Simulation summary

We ran SevenNet-0 (machine-learned potential) on MgZnBiI [P3m1] (remark: doubtful: it relaxed to a cell whose proportions differ from the given one's by over 8%) and found that its formation energy per atom is -0.3 eV/atom.

We ran vdW-DF-cx on SnGeS2 [Cmc21] and found that its formation energy per atom is -0.6 eV/atom.

As measured, NiSi (Pnma) has a formation enthalpy of -0.447 eV/atom (298 K). We ran LAK on B20 NiSi [P213] (remark: doubtful: it includes the strain energy of another functional's geometry) and found that its formation energy per atom is -0.2 eV/atom.

We ran DFT-PBEsol on cubic AgTaO3 and found that its formation energy per atom is -2.0 eV/atom.

When GeScGaTe4 [R3m] is calculated with rev-vdW-DF2, the formation energy per atom is -0.5 eV/atom.

When TiFePtNi [Pmmm] is calculated with DFT (LDA), the formation energy per atom is -0.6 eV/atom.

When Hf3VO8 [Pmmm] is calculated with vdW-DF-cx (remark: doubtful: it includes the strain energy of another functional's geometry), the formation energy per atom is -3.4 eV/atom.

When AlB2N2P [P3m1] is calculated with DFT-r2SCAN, the formation energy per atom is -0.7 eV/atom.

We ran DFT-PBEsol on Au2Ag3Cu3 [P4mm] and found that its formation energy per atom is 0.0 eV/atom.

In the lab, SiO2 (P42/mnm) shows a formation enthalpy of -874.4 kJ/mol (stishovite, 298 K). When rutile-type SiO2 is calculated with DFT (LDA), the formation energy per atom is -3.2 eV/atom.

We ran PET-OMat-S+D3(BJ) (machine-learned potential) on ordered In0.25Al0.75As [Amm2] and found that its formation energy per atom is -0.3 eV/atom.

When Pb4SiIBr3 [P-43m] is calculated with rSCAN (remark: doubtful: it includes the strain energy of another functional's geometry), the formation energy per atom is -0.2 eV/atom.

When PdAu2In3 [P3m1] is calculated with DFT-PBEsol, the formation energy per atom is -0.1 eV/atom.

We ran DFT (LDA) on TiReFeCo [P4mm] and found that its formation energy per atom is -0.1 eV/atom.

We ran PET-OMat-S (machine-learned potential) on Al2Nb [Fddd] and found that its formation energy per atom is 0.0 eV/atom.

We ran DFT-PBE on Mn5Fe5Si2C2 [Cmcm] and found that its formation energy per atom is -0.2 eV/atom.

When AlNbO4 [P-4m2] is calculated with DFT-PBE, the formation energy per atom is -2.6 eV/atom.

When pyrite-type CdSe2 is calculated with DFT-PBE, the formation energy per atom is -0.3 eV/atom.

We ran DFT-PBEsol on Ru7Ni [Im-3m] and found that its formation energy per atom is 0.6 eV/atom.

In the lab, TiCo (Pm-3m) shows a formation enthalpy of -82.6 kJ/mol (298 K, direct synthesis calorimetry). When TiCo [P-6m2] is calculated with DFT-PBEsol, the formation energy per atom is 0.0 eV/atom.

We ran DFT-r2SCAN on ScGe2SbTe5 [P3m1] (remark: doubtful: it includes the strain energy of another functional's geometry) and found that its formation energy per atom is -0.4 eV/atom.

When DyFe3Ge2 [P6/mmm] is calculated with DFT-PBE, the formation energy per atom is -0.4 eV/atom.

We ran PBE+D3(BJ) on MgSnO2 [P4mm] and found that its formation energy per atom is -1.8 eV/atom.

When Li2TaSbO6 [R-3] is calculated with DFT-PBE, the formation energy per atom is -2.2 eV/atom.

When ordered PbGeSe1.5Te1.5 [Cm] is calculated with SCAN (remark: doubtful: it includes the strain energy of another functional's geometry), the formation energy per atom is -0.1 eV/atom.

When CoPd2Ni [Cm] is calculated with MACE-MPA-0 (machine-learned potential), the formation energy per atom is 0.0 eV/atom.

We ran DFT-PBE on Li4AgF5 [C2/m] and found that its formation energy per atom is -2.6 eV/atom.

When ordered In0.6Al0.4As0.8P0.2 [R3m] is calculated with MACE-MPA-0 (machine-learned potential), the formation energy per atom is -0.3 eV/atom.

We ran DFT-PBEsol on YScInN3 [P-3m1] (P-3m1-type order, 33% pairs of dissimilar atoms) and found that its formation energy per atom is -1.2 eV/atom.

We ran DFT (LDA) on VTaO4 [Cmmm] and found that its formation energy per atom is -2.9 eV/atom.

We ran PET-OMat-S (machine-learned potential) on RbBa2PCl2 [P-6m2] and found that its formation energy per atom is -1.8 eV/atom.

When ordered In0.5Al0.5P [P-4m2] is calculated with DFT-r2SCAN, the formation energy per atom is -0.5 eV/atom.